{"formula": "ScCo3B2", "sg": "P6/mmm, hexagonal", "xc": "r²SCAN", "enthalpy of formation [eV per atom]": -0.46}
{"formula": "FeAlBO4", "sg": "Pnma, orthorhombic", "xc": "r2SCAN+U", "enthalpy of formation [eV per atom]": -2.62}
{"formula": "Ca3Mg", "sg": "Pm-3m, cubic", "xc": "r²SCAN", "enthalpy of formation [eV per atom]": -0.01}
{"formula": "ScOCl", "sg": "Pmmn, orthorhombic", "xc": "HSE06+D3", "enthalpy of formation [eV per atom]": -3.22, "measured": "formation enthalpy = -957.3 kJ/mol (298 K)"}
{"formula": "TaVW2", "sg": "F-43m, cubic", "xc": "r²SCAN", "enthalpy of formation [eV per atom]": -0.07}
{"formula": "ordered K0.5Na0.5VO3", "sg": "C2/c, monoclinic", "xc": "GGA-PBE", "enthalpy of formation [eV per atom]": -2.36}
{"formula": "Ca3WO6", "sg": "R3, rhombohedral", "xc": "r²SCAN", "enthalpy of formation [eV per atom]": -3.04, "measured": "Ca3WO6 (P21/c): formation enthalpy = -2930.5 kJ/mol, or -3.0372 eV/atom (298 K)"}
{"formula": "PbV2O6", "sg": "C2/c, monoclinic", "xc": "r2SCAN+rVV10", "enthalpy of formation [eV per atom]": -2.30, "measured": "PbV2O6 (Pnma): formation enthalpy = -1842 kJ/mol (room-temperature solution calorimetry)"}
{"formula": "Co5O9", "sg": "Immm, orthorhombic", "xc": "r²SCAN", "enthalpy of formation [eV per atom]": -1.06}
{"formula": "KFe3SiO7", "sg": "Cm", "xc": "r²SCAN", "enthalpy of formation [eV per atom]": -1.93}
{"formula": "Rb2Au2Zn", "sg": "Cmcm, orthorhombic", "xc": "r²SCAN", "enthalpy of formation [eV per atom]": -0.25}
{"formula": "MoTc2N2", "sg": "R3m", "xc": "r²SCAN", "enthalpy of formation [eV per atom]": -0.30}
{"formula": "LaAg2Sn", "sg": "Fm-3m, cubic", "xc": "GGA-PBE", "enthalpy of formation [eV per atom]": -0.41}
{"formula": "Cu2ZrIn", "sg": "Fm-3m, cubic", "xc": "GGA-PBE", "enthalpy of formation [eV per atom]": -0.24}
{"formula": "BaLa2FeS5", "sg": "I4/mcm, tetragonal", "xc": "r²SCAN", "enthalpy of formation [eV per atom]": -2.09}
{"formula": "RbScF4", "sg": "Cmcm, orthorhombic", "xc": "r2SCAN+rVV10", "enthalpy of formation [eV per atom]": -3.92}
{"formula": "CuMnO(SO4)", "sg": "C2/m, monoclinic", "xc": "r²SCAN", "enthalpy of formation [eV per atom]": -1.44}
{"formula": "K3CrAs2", "sg": "Ibam, orthorhombic", "xc": "r²SCAN", "enthalpy of formation [eV per atom]": -0.47}
{"formula": "BaSrSbH", "sg": "Cmcm", "xc": "HSE", "enthalpy of formation [eV per atom]": -0.94}
{"formula": "PbV3O6(PO4)", "sg": "Pna2_1, orthorhombic", "xc": "r2SCAN+U", "enthalpy of formation [eV per atom]": -2.32}
{"formula": "RbYbPt8", "sg": "P6/mmm", "xc": "r²SCAN", "enthalpy of formation [eV per atom]": -0.22}
{"formula": "perovskite CaRhO3", "sg": "Pnma, orthorhombic", "xc": "r²SCAN", "enthalpy of formation [eV per atom]": -1.89}
{"formula": "Y2Ti2O4Se3", "sg": "I4/mmm", "xc": "HSE", "enthalpy of formation [eV per atom]": -2.67}
{"formula": "vacancy-ordered double perovskite K2PdCl6", "sg": "Fm-3m", "xc": "r2SCAN+rVV10", "enthalpy of formation [eV per atom]": -1.46, "measured": "formation enthalpy = -1188 kJ/mol, or -1.368 eV/atom (298 K)"}
{"formula": "LuAM (Lu4Al2O9)", "xc": "HSE", "enthalpy of formation [eV per atom]": -3.49}
{"formula": "MoSi2O5(AsO4)", "sg": "Ccc2, orthorhombic", "xc": "r2SCAN+U", "enthalpy of formation [eV per atom]": -2.30}
{"formula": "Sc2Pt2In", "sg": "P4/mbm", "xc": "r²SCAN", "enthalpy of formation [eV per atom]": -1.14}
{"formula": "TlAuI2", "sg": "I4/mcm, tetragonal", "xc": "HSE", "enthalpy of formation [eV per atom]": -0.44}
{"formula": "NaNi12B6", "sg": "R-3m, rhombohedral", "xc": "GGA-PBE", "enthalpy of formation [eV per atom]": -0.26}
{"formula": "EuSnBi", "sg": "I41/amd", "xc": "r2SCAN+rVV10", "enthalpy of formation [eV per atom]": -0.68}
{"formula": "Ta3RuC3", "sg": "P4/mmm, tetragonal", "xc": "r²SCAN", "enthalpy of formation [eV per atom]": -0.62}
{"formula": "Fe4Pt", "sg": "R-3m, rhombohedral", "xc": "r²SCAN", "enthalpy of formation [eV per atom]": -0.17}